r2SCAN gives Nb$_{4}$Mn$_{4}$Ni$_{4}$GaSi$_{3}$ [P$\bar{4}$3m, cubic] (remark: doubtful; without LO-TO splitting) a highest zone-center phonon of 330 cm-1.
PBEsol predicts that MgZn$_{4}$Se$_{4}$Te [Imm2, orthorhombic] (-3.6% equibiaxial strain in (001)) has an electron effective mass of 0.11 m_e.
PET-OMat-S (machine-learned potential) gives Ru8Co [I4/mmm] a lowest optical phonon at the zone centre (negative if imaginary) of -188.0 cm⁻¹.
PBEsol gives KZnCoH$_{6}$ [P312, trigonal] (under 10 GPa) a hole mass (harmonic mean over directions) of 1.110 m_e.
PET-OMat-S (machine-learned potential) gives LaIrPb$_{2}$ [Cmcm, orthorhombic] a formation energy of -0.29 eV/atom.
HSE06 predicts that BaSnO$_{3}$ [R$\bar{3}$, rhombohedral] (under 10 GPa) has an electron effective mass of 0.37 m_e. Experimentally, BaSnO3 (Pm-3m) has an electron mass of 0.4 m_e (film, 298 K, from thermopower versus carrier density, La-doped, thermopower modulation).
rMS-RPBEl predicts that VSn$_{4}$ [I$\bar{4}$2m, tetragonal] (remark: doubtful) has a largest spin moment on one atom of 1.793 μB.
HSE06@PBE predicts that Ta$_{2}$O$_{5}$ [I4/mmm, tetragonal] has a calculated band gap of 3.46 eV. In the lab, Ta2O5 (Amm2) shows a band gap of 4.0 eV (powder, diffuse reflectance).